- MgCdZn2O4 (space group Pm), +3.6% uniaxial strain along [010], other dimensions held: PET-OMAD-S (machine-learned potential) strain energy per atom 8.303 meV/atom, σ (uniaxial, tension positive) 5.652 GPa
- moissanite-6H (silicon carbide), +3% biaxial strain parallel to (0001): PET-OMAD-S+D3(BJ) (machine-learned potential) strain energy per atom 31.45 meV/atom, direction-averaged in-plane stress σip (positive for tension) 15.60 GPa
- Sn2SSe (space group R-3m), R-3m order with 25% unlike pairs: PET-OMAD-S (machine-learned potential) mean atomic volume 24.9 Å^3/atom
- tetragonal CsScNb2O7 (space group P4/mmm): MACE-MPA-0 (machine-learned potential) frequency of the lowest Γ-point optical mode (negative values denote imaginary frequencies) -301.9 1/cm
- diamond cubic tin: DFT-PBE density 5.347 g/cm³, avg. NN distance rNN 2.882 angstrom, unit-cell edge length a 6.656 angstrom, shortest interatomic distance involving Sn 2.882 angstrom; vs experiment: density = 5.75 g/cm³ (gray tin), a = 6.483 Å (90 K)
- trigonal W4SSe7 (space group P3m1), biaxially strained by +2.4% in the (0001) plane, cell otherwise fixed: GFN1-xTB (tight binding) direction-averaged hole mass mh (harmonic mean) 0.771 m_0, strain energy per atom 13.46 meV/atom, direction-averaged in-plane stress σip (positive for tension) 4.602 GPa
- orthorhombic MgAgCu (space group Imma), ε = +2% along [010], all other strain components zero: DFT-PBEsol near-Fermi-level density of states (DOS, window half-width ≈ 0.2 eV) 0.386 states/eV per atom, strain energy per atom 2.465 meV/atom, σ (uniaxial, tension positive) 2.542 GPa
- orthorhombic HfZr3O8 (space group Amm2), -0.75% biaxial strain parallel to (001): DFT-PBE longest center-to-vertex distance in the Hf coordination polyhedron 2.060 angstrom, lattice strain Δd/d0 of the (001) planes 0.331 %
- trigonal TlIn3As4 (space group P3m1): DFT-PBEsol density 6.130 g/cm³, avg. NN distance rNN 2.647 angstrom, unit-cell edge length a 4.322 angstrom, unit cell dimension c 14.21 angstrom, mean bond length between the As site and its 4 nearest neighbours 2.653 angstrom
- monoclinic Hf2Zr5N7 (space group C2/m), +1.2% biaxial strain parallel to (010): DFT-PBEsol near-Fermi-level density of states (DOS, window half-width ≈ 0.4 eV) 0.315 states/eV per atom, strain energy per atom 5.052 meV/atom, direction-averaged in-plane stress σip (positive for tension) 5.937 GPa
- Ta4InAlC2 (space group P-6m2): PET-OMat-S (machine-learned potential) frequency of the lowest Γ-point optical mode (negative values denote imaginary frequencies) 55.39 1/cm
- tetragonal LaYAl2O6 (space group I-42m), -0.8% biaxial strain parallel to (001): DFT-PBEsol strain energy per atom 1.654 meV/atom, direction-averaged in-plane stress σip (positive for tension) -2.938 GPa
- tetragonal sodium niobate (NaNbO3) (space group P4/mbm), P = 8 GPa: DFT (LDA) calculated band gap 1.77 eV; vs experiment: NaNbO3 (Pbcm) at ambient pressure: band gap = 3.48 eV
- orthorhombic RhIrO4 (space group Pmn21): DFT (r2SCAN) near-Fermi-level density of states (DOS, window half-width ≈ 0.4 eV) 0.496 states/eV per atom
- orthorhombic VNbO4 (space group Cmmm), uniaxial strain ∥ [010]: +2%: DFT-PBE near-Fermi-level density of states (DOS, window half-width ≈ 0.2 eV) 0.525 states/eV per atom, spin polarization near the Fermi level 82.13 %, maximum spin magnetic moment on a single atom 1.596 Bohr magnetons, strain energy per atom 3.947 meV/atom, σ (uniaxial, tension positive) 5.938 GPa
- orthorhombic AlB2Sb3 (space group Amm2): rVV10 mean atomic volume 26.6 Å^3/atom